DFT-LDA predicts that trigonal PbSi5 (P3m1) (remark: without LO-TO splitting) has a highest zone-center phonon frequency of 488 cm-1. DFT-LDA gives rock-salt AgF (Fm-3m) (+2.4% uniaxial strain along [001], other dimensions held) (remark: without LO-TO splitting) a highest zone-center phonon frequency of 213 cm-1. Experiment gives unstrained AgF (Fm-3m) a zone-centre TO phonon of 176 cm⁻¹ (low temperature). PET-OMAD-S (machine-learned potential) predicts that rhombohedral Pb4SnSeTe4 (R3m) (remark: without LO-TO splitting) has a highest zone-center phonon frequency of 137 cm-1. PET-OMAD-S (machine-learned potential) gives ScMg2TaS6 (Fm-3m) (remark: without LO-TO splitting) a highest zone-center phonon frequency of 490 cm-1. DFT (PBEsol) gives hexagonal diamond Si (biaxially strained by +3% in the (0001) plane) (remark: without LO-TO splitting) a highest zone-center phonon frequency of 490 cm-1. Experimentally, unstrained Si (4-layer polytype, P63/mmc) has a highest zone-centre phonon of 516 cm⁻¹ (powder, Raman at room temperature). GFN1-xTB (tight binding) gives orthorhombic V2Ti3MoN6 (Pmm2) (remark: doubtful: it relaxed to a cell whose proportions differ from the given one's by over 8%; without LO-TO splitting) a highest zone-center phonon frequency of 524 cm-1. DFT (r2SCAN) gives tetragonal AlSc4N5 (I4/mmm) (remark: without LO-TO splitting) a highest zone-center phonon frequency of 792 cm-1. rigid-ion Morse (force field) predicts that trigonal Mg2SiO4 (P-3m1) (+2% uniaxial deformation along [0001]) (remark: without LO-TO splitting) has a highest zone-center phonon frequency of 884 cm-1. When unstrained Mg2SiO4 (spinel, Fd-3m) is measured, the highest zone-centre phonon is 837 cm⁻¹ (powder, micro-Raman). PET-MAD-S 1.6 (machine-learned potential) gives Cs2GeSnBr2Cl4 (I4/mmm) (remark: without LO-TO splitting) a highest zone-center phonon frequency of 243 cm-1. GFN1-xTB (tight binding) predicts that wurtzite SiGe (uniaxially strained by +2.4% along [11-20], zero transverse strain) (remark: without LO-TO splitting) has a highest zone-center phonon frequency of 320 cm-1. Experiment gives Si0.5Ge0.5 (diamond-type random alloy, Fd-3m) a highest zone-centre phonon of 490 cm⁻¹ (film, 300 K, Raman scattering). DFT (PBE) predicts that cubic MgCsF3 (Pm-3m) (remark: without LO-TO splitting) has a highest zone-center phonon frequency of 290 cm-1. DFT (PBEsol) gives InAlSb2 (I-42d) (remark: without LO-TO splitting) a highest zone-center phonon frequency of 311 cm-1. r²SCAN+SOC predicts that a 2D sheet of In2TeSe (biaxial in-plane strain ε = +0.75%) (remark: without LO-TO splitting) has a highest zone-center phonon frequency of 209 cm-1. DFT-LDA gives wurtzite ZnS (+0.8% uniaxial deformation along [11-20]) (remark: without LO-TO splitting) a highest zone-center phonon frequency of 365 cm-1. Measurements on unstrained ZnS (F-43m) find a highest zone-centre phonon of 277 cm⁻¹ (Raman scattering at room temperature). DFT (PBEsol) predicts that ZrWC2 (P-6m2) (+1% biaxial strain in the (0001) plane) (remark: without LO-TO splitting) has a highest zone-center phonon frequency of 684 cm-1. PET-OMAD-S (machine-learned potential) predicts that KNbO3 (Pm-3m) (+2.25% biaxial strain in the (001) plane) (remark: without LO-TO splitting) has a highest zone-center phonon frequency of 471 cm-1. In experiments on unstrained KNbO3 (cubic, Pm-3m), the highest zone-centre phonon is 815 cm⁻¹ (1180 K, LO3 mode, IR reflectance). PBE+D3(BJ) predicts that 1T-SnSe2 (P-3m1) (+2% uniaxial strain along [1-100]) (remark: without LO-TO splitting) has a highest zone-center phonon frequency of 235 cm-1. GFN1-xTB (tight binding) predicts that rhombohedral Bi2Te2Se (R-3m) (biaxially strained by -3% in the (0001) plane) (remark: without LO-TO splitting) has a highest zone-center phonon frequency of 186 cm-1. In the lab, Bi2Te2Se (R-3m) shows a highest zone-centre phonon of 155 cm⁻¹ (at 10 K, by Raman scattering, on a single crystal). PET-MAD-S 1.6 (machine-learned potential) predicts that cubic ZnSe (remark: without LO-TO splitting) has a highest zone-center phonon frequency of 209 cm-1. In the lab, it shows a highest zone-centre phonon of 205 cm⁻¹ (zinc blende, powder, 300 K, Raman scattering). DFT (PBEsol) gives cristobalite-type BAsO4 (biaxially strained by +2% in the (110) plane) (remark: without LO-TO splitting) a highest zone-center phonon frequency of 940 cm-1. MACE-MPA-0 (machine-learned potential) predicts that Pb2ZrHfO6 (Pmm2) (remark: without LO-TO splitting) has a highest zone-center phonon frequency of 691 cm-1. PET-OMat-S (machine-learned potential) gives orthorhombic Os2B3C (Pmn21) (remark: without LO-TO splitting) a highest zone-center phonon frequency of 898 cm-1. DFT-LDA predicts that rhombohedral Mg2AsF (R3m) (remark: doubtful; without LO-TO splitting) has a highest zone-center phonon frequency of 352 cm-1. PET-MAD-S 1.6 (machine-learned potential) gives Cr3MoO12 (P4) (remark: doubtful: it relaxed to a cell whose proportions differ from the given one's by over 8%; without LO-TO splitting) a highest zone-center phonon frequency of 1042 cm-1.